Q: What does r2SCAN+SOC give for In5NAs3Sb (R3m, #160) (at 2 GPa)?
A: The calculated band gap is 0.00 eV.

Q: What does GW (G0W0@PBEsol) give for Cs4PdPtH4 (Cmmm, #65)?
A: The calculated band gap is 2.17 eV.

Task: estimate the HSE06 result for Ba4BiP3O10 (P1).
Answer: calculated band gap 3.55 eV

Q: What does HISS give for Sn2PbSi5 (P-42m, #111)?
A: The calculated band gap is 0.75 eV.

Q: What does PBEsol give for Ta3NbAl4 (Pm)?
A: The calculated band gap is 0.00 eV.

Task: estimate the r2SCAN+SOC result for LaFeGe3 (I4mm, #107) (-0.75% biaxial strain in the (001) plane).
Answer: calculated band gap 0.00 eV

Q: What does PBEsol give for Mg2Cd3HgTe6 (P3m1, #156)?
A: The calculated band gap is 0.51 eV.

Task: estimate the RS-DDH result for KHg2AlS4 (I222) (at 1.5 GPa).
Answer: calculated band gap 2.65 eV

Q: What does HSE06 give for ordered Hf0.25Zr0.25Ti0.5S2 (P3m1, #156)?
A: The calculated band gap is 1.06 eV.

Task: estimate the HSE12 result for AlB2N3 (I-4m2, #119).
Answer: calculated band gap 4.97 eV

Q: What does HSE03 give for zirconium carbosulfide MAX phase (+1.5% biaxial strain in the (10-10) plane)?
A: The calculated band gap is 0.00 eV.
As measured, unstrained Zr2CS (211 MAX phase, hexagonal, P63/mmc) has a band gap of 0 eV (metallic, no gap).

Task: estimate the HSE06 result for Zr2TiSe3Te3 (P3m1, #156).
Answer: calculated band gap 0.00 eV

Task: estimate the HSE06 result for TiTaNbIr (F-43m, #216) (-0.5% biaxial strain in the (001) plane).
Answer: calculated band gap 0.00 eV

Q: What does DD-RSH-CAM+SOC give for diantimony trioxide (Sb2O3) (P-421c, #114)?
A: The calculated band gap is 4.27 eV.
Experiment gives Sb2O3 (phase not stated) a band gap of 4.2 eV.

Task: estimate the DD-r2SCANH result for ordered Cd0.4Zn0.6S0.4Te0.6 (R3m, #160) (at 1.5 GPa).
Answer: calculated band gap 1.24 eV

Q: What does HSE06 give for SrPd2In (P63/mmc, #194) (+0.5% uniaxial strain along [11-20])?
A: The calculated band gap is 0.00 eV.